We ran TPSS on tetragonal Ge1 H1 (P4₂/mmc) and found that its V/N is 12.1 A^3/atom.
We ran PBEsol on trigonal Mo3 N4 Nb1 (P3̄m1) and found that its crystallographic density D_x is 9.104 g/cm^3, its mean NN distance is 2.166 angstrom, its cell length a is 2.847 angstrom, its unit-cell parameter c is 11.35 angstrom and its average Nb-site bond length (6 nearest neighbors) is 2.202 angstrom.
We ran PBEsol on orthorhombic Pt1 Ru3 (Pmm2) and found that its V/N is 13.7 A^3/atom.
When monoclinic Ge2 Ni1 Pt3 Si2 (Pm) is calculated with PET-OMat-S (machine-learned potential) (remark: without LO-TO splitting), the ω_max(Γ) is 345 cm^-1.
We ran PBE on HfWO4 (Pc) and found that its DOS within ~0.4 eV of E_F is 0.339 states/eV per atom.
We ran PBEsol on tetragonal Cd4 Sc1 (I4/m) (-1% uniaxial strain along [001]) and found that its cell length a is 6.736 angstrom, its unit-cell parameter c is 4.513 angstrom, its crystallographic density D_x is 8.023 g/cm^3, its mean NN distance is 2.944 angstrom, its shortest Sc nearest-neighbour distance is 3.072 angstrom and its d_max from Sc to its first coordination shell is 3.138 angstrom.
When orthorhombic Hf1 N5 Nb2 Ta1 Zr1 (Imm2) is calculated with r2SCAN, the V/N is 11.2 A^3/atom.
When cubic ordered Mg₀.₇₅Zn₀.₂₅O (Pm3̄m) (+1% uniaxial strain along [110]) is calculated with PBE+U, the V/N is 9.8 A^3/atom.
When C11b NbSi₂ is calculated with PBE, the DOS within ~0.2 eV of E_F is 0.314 states/eV per atom and the mean magnitude of the group velocity on the Fermi surface is 6.759 10⁵ m/s.
We ran r2SCAN on Ti8Si7Ge (Fmmm) (remark: doubtful: it includes the strain energy of another functional's geometry) and found that its formation energy per atom is -0.51 eV atom⁻¹.
When trigonal Hf1 S1 Se1 (P3m1) (+4.5% shear strain between [1-100] and [11-20]) is calculated with HSE06, the calculated band gap is 1.14 eV.
When wurtzite CdSe (P63mc) (+3% uniaxial strain along [0001], other dimensions held) is calculated with MACE-MPA-0 (machine-learned potential) (remark: without LO-TO splitting), the ω_max(Γ) is 155 cm^-1.
We ran GW (G0W0@PBE) on cubic Al1 N1 (F4̄3m) and found that its calculated band gap is 4.63 eV. When it is measured, the band gap is 5.4 eV (zincblende, 298 K).
When rhombohedral Bi3 Sb1 (R3m) (+0.5% biaxial strain in the (0001) plane) is calculated with PBEsol+D3(BJ), the strain energy is 0.454 meV/atom and the average of the two in-plane principal stresses (tension taken as positive) is 0.429 GPa.
We ran PBE on hexagonal MnTe and found that its formation energy per atom is -0.17 eV atom⁻¹. Experimentally, it has a formation enthalpy of -26.2 kcal/mol (298 K, vaporisation measurements).
We ran PET-MAD-S 1.6 (machine-learned potential) on greenockite (CdS) (at 1 GPa) and found that its V/N is 25.0 A^3/atom. Experiment gives CdS (P63mc) at ambient pressure a volume of 25.12 Å³/atom (diffraction).
We ran PBEsol on rhombohedral ordered Ge₀.₂Sn₀.₈ (R3̄m) (+2.4% uniaxial strain along [010]) and found that its V/N is 32.8 A^3/atom.
We ran r²SCAN+rVV10 on rhombohedral Mo1 S8 Sn3 (R3̄m) and found that its DOS within ~0.4 eV of E_F is 0.449 states/eV per atom.
When InBN2 (P3m1) (on the lattice of GaBN2) is calculated with r2SCAN, the hole eff. mass (directional harmonic avg.) is 0.684 mₑ.
When Ag3Au3Sb2 (R3m) (at 16 GPa) is calculated with PBEsol, the change in cell volume is -10.16 %.
We ran GFN1-xTB (tight binding) on cubic W (Im3̄m) and found that its E − E_fcc is -228.9 meV/atom.
When rutile CrO₂ (-2.4% biaxial strain in the (110) plane, other dimensions held) is calculated with PBE, the magnetic moment is 0.67 Bohr magnetons per atom. When unstrained CrO2 (rutile, P42/mnm) is measured, the saturation moment per atom is 0.67 μB (0 K).
When orthorhombic Al1 N2 Sb1 (Pmc2₁) is calculated with PET-OMat-S (machine-learned potential), the lowest ω_opt(Γ) (< 0 if imaginary) is 88.47 cm^-1.
When monoclinic Fe1 Ni1 O2 (C2/m) is calculated with PBEsol, the V/N is 9.1 A^3/atom.